DFT (PBEsol) predicts that Li$_{3}$Ge$_{2}$Cl$_{7}$ (#1) has a density of 2.81 g cm⁻³.

r2SCAN meta-GGA predicts that Tl$_{2}$YSbS$_{4}$ (#13) has an average electron effective mass of 0.48 m_0.

r²SCAN, for the best-conducting or the mean polarisation gives UB$_{2}$C (#166) (wavelength: 633, thickness: 10) (remark: above a zero of ε1 at 0.21 eV that is too damped to count) a lowest plasmon resonance energy (max-conductivity or avg. polarization) of 18.37 eV.

r2SCAN meta-GGA gives Ti$_{7}$C (#156) a net magnetization of 0.00 μ_B/atom.

HSE06 hybrid DFT gives LiBa$_{2}$AgH$_{6}$ (#123) a calculated bandgap of 1.43 eV.

r²SCAN, for the best-conducting or the mean polarisation gives Sr$_{3}$MnN$_{3}$ (#176) (wavelength: 800, thickness: 10) a lowest plasmon resonance energy (max-conductivity or avg. polarization) of 1.07 eV and a photon energy at which the interband ε$_{2}$ reaches 1 for the best-conducting or the mean polarization of 0.54 eV.

optB88-vdW predicts that Ca3PN (R-3) has a calculated bandgap of 0.80 eV.

r2SCAN meta-GGA gives Zr$_{2}$SnB$_{2}$ (#166) an atomic volume of 15.2 A^3/atom.

r²SCAN+rVV10 gives Rb3Au3As2 (R-3m) a lowest zone-center optical phonon frequency of 42 cm^-1 and a highest Γ-point phonon frequency including LO–TO splitting of 233 cm^-1.

r2SCAN meta-GGA predicts that Pt2CdZn (Pmmm) has a density of 15.06 g cm⁻³, a decomposition energy ΔE$_{d}$ (compound minus competing phases) of 37 meV atom⁻¹, an atomization energy per atom of 3.96 eV atom⁻¹ and an electronic density of states at the Fermi level N(E$_{F}$) of 0.21 per eV per atom.

r2SCAN meta-GGA gives Lu$_{4}$Nb$_{3}$VO$_{16}$ (#5) an atomic volume of 11.8 A^3/atom.

r2SCAN meta-GGA predicts that BaIn$_{2}$P (#129) has an atomic volume of 31.9 A^3/atom.

optB86b-vdW predicts that TiOI$_{2}$ (#44) has a net magnetization of 0.00 μ_B/atom.

r2SCAN meta-GGA gives MnPd$_{2}$As (#225) a density of 9.30 g cm⁻³, a decomposition energy ΔE$_{d}$ (compound minus competing phases) of 105 meV atom⁻¹, an atomization energy per atom of 3.93 eV atom⁻¹ and an electronic density of states at the Fermi level N(E$_{F}$) of 0.39 per eV per atom.

r²SCAN, from the optical spectrum gives MgHgCd (#38) a Drude plasma energy ħω_p of 6.80 eV.

r2SCAN meta-GGA gives Lu2ThS (R-3m) an atomic volume of 25.7 A^3/atom.

r²SCAN+rVV10 predicts that CsMnSb (#129) has a net magnetization of 0.00 μ_B/atom.

r2SCAN meta-GGA gives ordered Hf$_{0.5}$Ti$_{0.5}$Ru (#123) an atomic volume of 15.7 A^3/atom.

DFT (PBEsol) predicts that Sr$_{3}$Au$_{2}$ (#148) has a net magnetization of 0.00 μ_B/atom.

optB86b-vdW gives tin monoxide (#29) a calculated bandgap of 1.71 eV. Experiment gives SnO (P4/nmm) a band gap of 0.7 eV.

r2SCAN meta-GGA gives CaAu (#221) a formation energy of -0.81 eV atom⁻¹.

r2SCAN meta-GGA predicts that RbNbS$_{2}$ (#194) has a net magnetization of 0.00 μ_B/atom.

HSE06 hybrid DFT gives L-Mg$_{2}$NF a calculated smallest direct band-gap energy E$_{g}$,dir of 3.70 eV.

r2SCAN meta-GGA predicts that LiBa$_{2}$NpO$_{6}$ (#87) has a decomposition energy ΔE$_{d}$ (compound minus competing phases) of -18 meV atom⁻¹.